We ran r²SCAN on BaNiRhZn [R3m] and found that its volume is 22.1 Å³/atom. We ran r²SCAN on orthorhombic Ir$_{2}$YB$_{2}$ [#70] and found that its volume is 14.6 Å³/atom. When Ir2YB2 (Fddd) is measured, the volume is 14.40 Å³/atom (diffraction). We ran r²SCAN on orthorhombic La$_{2}$OS$_{2}$ [#62] and found that its volume is 23.3 Å³/atom. When rhombohedral CrRb$_{3}$Br$_{6}$ [#167] is calculated with r2SCAN+U+rVV10, the volume is 35.0 Å³/atom.